DFT results

SevenNet-l3i5+D3(BJ) (machine-learned potential) predicts that a MoGaO4F(100) slab (P4/nmm) (6.8 Å thick film) has a surface energy of 0.42 J/m2.

DFT (r2SCAN) predicts that a tetragonal iron disilicide(110) slab (5.7 Å thick film) has a work function of 4.91 eV. In experiments on FeSi2 (Cmce), the work function is 4.7 eV (film, ultraviolet photoelectron spectroscopy).

HISS+SOC gives a SnLa2Se5(100) slab (Pbam) (4.0 Å thick film) a calculated smallest direct gap of 1.808 eV.

hybrid DFT (HSE06) predicts that an AlMnSi(100) slab (P4/nmm) (9.5 Å thick film) has a density of states within about 0.2 eV of the Fermi level of 0.261 states/eV per atom, a spin polarisation near the Fermi level of -1.08 % and a largest spin moment on one atom of 3.534 μB.

MACE-MPA-0 (machine-learned potential) predicts that Al5Ni2PtCo2 (P4/mmm) has an energy of formation of -0.69 eV/atom.

DFT (PBEsol) gives a La substitutional on Sr (9-fold site) in Zn2MgSr5 (Fmmm) (1/20 substitution) a density of states within about 0.4 eV of the Fermi level of 1.131 states/eV per atom.

MACE-MPA-0 (machine-learned potential) predicts that neutral Xe at an interstitial site in RuLa (P63/mmc) (32-atom supercell, referenced to the pure elements) has a defect formation energy of 0.47 eV.

WC gives Bi substituting for Sn in Ag2SnTiS4 (Pmn21) (1 in 4) (remark: doubtful: it includes the strain energy of another functional's geometry) a substitution energy of 0.85 eV.

DFT (r2SCAN) predicts that W2TaB4 (Immm) has a lattice constant a of 3.090 Å, a lattice constant b of 3.202 Å, a lattice constant c of 13.87 Å, a density of 14.32 g/cm³, a mean distance to the nearest neighbour of 2.045 Å and a shortest distance between two atoms of 1.821 Å.

DFT (r2SCAN) gives Ga4Co3Mn (P4/mmm) (remark: doubtful; without LO-TO splitting) a top optical phonon of 249 cm-1.

PET-OMAD-S (machine-learned potential) predicts that a BiAlS2(11-20) slab (R-3m) (5.2 Å thick film) has a surface energy of 0.52 J/m2.

PET-OMAD-S (machine-learned potential) predicts that an Al2BAs3(010) slab (Imm2) (11.4 Å thick film) has a surface energy of 0.95 J/m2.

HSE06+D3(BJ) predicts that a W substitutional on Mo (next to 2 Mo, 5 Se and 1 Te) in ordered MoSe1.5Te0.5 (Pm) (1/8 substitution) has a density of states within about 0.4 eV of the Fermi level of 0.150 states/eV per atom.

PET-MAD-S 1.6 (machine-learned potential) predicts that Ga5Al2N5P2 (Cm) has an energy of formation of -0.64 eV/atom.

HSE06+D3(BJ) gives Cl substituting for S (site 7 of 7) in Sn2Pt2S7Se (Pm) (1 in 14) a calculated widest gap near the Fermi level of 1.107 eV, a calculated gap between filled and empty levels of 1.107 eV, a net spin moment of the cell of 1 μB and a largest spin moment on one atom of 0.412 μB.

r2SCAN+SOC predicts that a Cu2AuMg(100) slab (I4/mmm) (7.7 Å thick film) has a work function of 4.08 eV.